With GGA-PBEsol, we obtain for C40 CrSi2 (space group P6_222) (+3% uniaxial strain along [0001], other dimensions held) an average nearest-neighbor distance ⟨d_NN⟩ of 2.507 Å, a shortest center-to-vertex distance in the Cr coordination polyhedron of 2.509 Å and a longest Cr–neighbour distance in the first coordination sphere of 2.524 Å.
With GGA-PBEsol, we obtain for Au4N3Cl3 (space group C2) (+2% uniaxial strain along [010]) a mean atomic volume of 18.8 Å3/atom.
With PET-OMat-S (machine-learned potential), we obtain for the lithium calcium aluminum antimonide LiCaAlSb2 (space group Pmmm) a formation energy of -0.11 eV per atom.
With GGA-PBEsol, we obtain for the zirconium tungsten silicide ZrWSi (space group Ima2) a unit-cell edge length a of 5.101 Å, a lattice parameter b of 6.236 Å, a lattice constant c of 6.145 Å, a ρ_calc of 10.30 g/cm³ and an average nearest-neighbor distance ⟨d_NN⟩ of 2.608 Å.
With GGA-PBE, we obtain for Si8Ge3C3Sn2 (space group P3m1) (+1% uniaxial strain along [0001]) a D(E) averaged from about 0.4 eV below to about 0.4 eV above E_F of 0.219 states/eV per atom, a strain energy E_s of 1.070 meV atom⁻¹ and a uniaxial stress (tension positive) of 1.632 GPa.
Calculations on HfSSe (space group R3m) with PET-OMat-S+D3(BJ) (machine-learned potential) yield a mean atomic volume of 22.6 Å3/atom.
Calculations on V4CN3 (space group Pm-3m) with r²SCAN yield a formation energy of -1.03 eV per atom.
Calculations on alpha-PbO2-type TiO2 (-1% uniaxial strain along [010]) with GGA-PBEsol yield a calculated E_gap of 2.60 eV. In experiments on TiO2 (Pbcn), the optical gap is 3.18 eV (nanostructure, roughly, taken as an indirect gap, at an unstated temperature, by EELS and diffuse reflectance, on a nanocrystalline powder).
Calculations on a sheet of Sn3GeSSe7 with GGA-PBEsol (remark: doubtful) yield an ionization potential of 5.91 eV.
With HSE, we obtain for KLaCrO3 (space group C2) (+2.4% biaxial strain in the (001) plane, other dimensions held) a calculated E_gap of 2.43 eV.
With HSE03, we obtain for Na2CoGaO4 (space group C2/m) (+1.6% uniaxial strain along [010]) a calculated smallest direct gap of 4.144 eV.
Calculations on TiW3 (space group P2/m) with SevenNet-0 (machine-learned potential) yield a mean atomic volume of 16.1 Å3/atom.